First-principles data

* SnNi3 (P63/mmc), (0001) surface plane, 10.5 Å film: GGA-PBE work function Φ 4.70 eV
* chalcopyrite GaAgTe2: r2SCAN+D3(BJ) calculated bandgap 0.75 eV [experiment: band gap = 1.32 eV (chalcopyrite, 300 K)]
* kawazulite (Bi2SeTe2), freestanding sheet, 1 layer: RPBE+D3(BJ) CBM depth below vacuum 4.43 eV
* orthorhombic GeS (Pnma), sheet, 1 layer: r²SCAN calculated bandgap 1.92 eV [experiment: GeS (Pnma): band gap = 1.6 eV (nanostructure, 60 layers, absorption edge)]
* FeB-type ZrGe: PET-OMat-S (machine-learned potential) volume 19.1 Å3/atom
* WMoSe2S2 (P-6m2), neutral Se-on-W antisite, 24-atom cell: rev-vdW-DF2 mean outward NN displacement Δr around the defect 0.086 Å, max. displacement of host atoms 0.133 Å
* In6P5Sb (Pm), Pb dopant on an In site (Pb_In) (site 6 of 6), 1 in 12: PET-MAD-S 1.6 (machine-learned potential) ΔE_sub 1.36 eV
* B4PN3, freestanding sheet: GGA-PBE ⟨d_NN⟩ 1.518 Å, thickness d from the bottommost to the topmost atom 0.000 Å, lattice parameter a 5.405 Å, mean N–neighbor distance (3 nearest neighbors) 1.504 Å, mean P–neighbor distance (3 nearest neighbors) 1.745 Å
* SnGeS2Se2 (Pm), freestanding sheet, 1 layer: SCAN (remark: doubtful) ionization energy 6.46 eV
* GeSi2N4 (P21/m), (010) surface, 4.5 Å film: GGA-PBE ionization energy 5.92 eV
* PdSeS (Pca21): GGA-PBEsol volume 19.9 Å3/atom
* BiSbTe3 (C2/m), freestanding sheet, 2 layers: PBE+D3 CBM depth below vacuum 4.27 eV
* VTiO3 (R3c): LDA lattice parameter a 4.889 Å, unit-cell parameter c 13.92 Å
* Pt2Mo-type VNi2 (Immm), (110) surface, 10.3 Å film: GGA-PBEsol DOS within ~0.2 eV of E_F 0.986 states/eV per atom
* ZrSiO4 (I41/amd), (110) surface plane, 4.7 Å film: rigid-ion Morse (force field) surface energy σ 2.25 J m-2
* rutile-type SiO2, N dopant on an O site (N_O), 25% N: LDA (remark: doubtful: the moment doesn't fit the electron count, so bands are partly filled on this k-mesh) M_tot per cell 0.852 Bohr magnetons, highest spin magnetic moment among all atomic sites 0.467 Bohr magnetons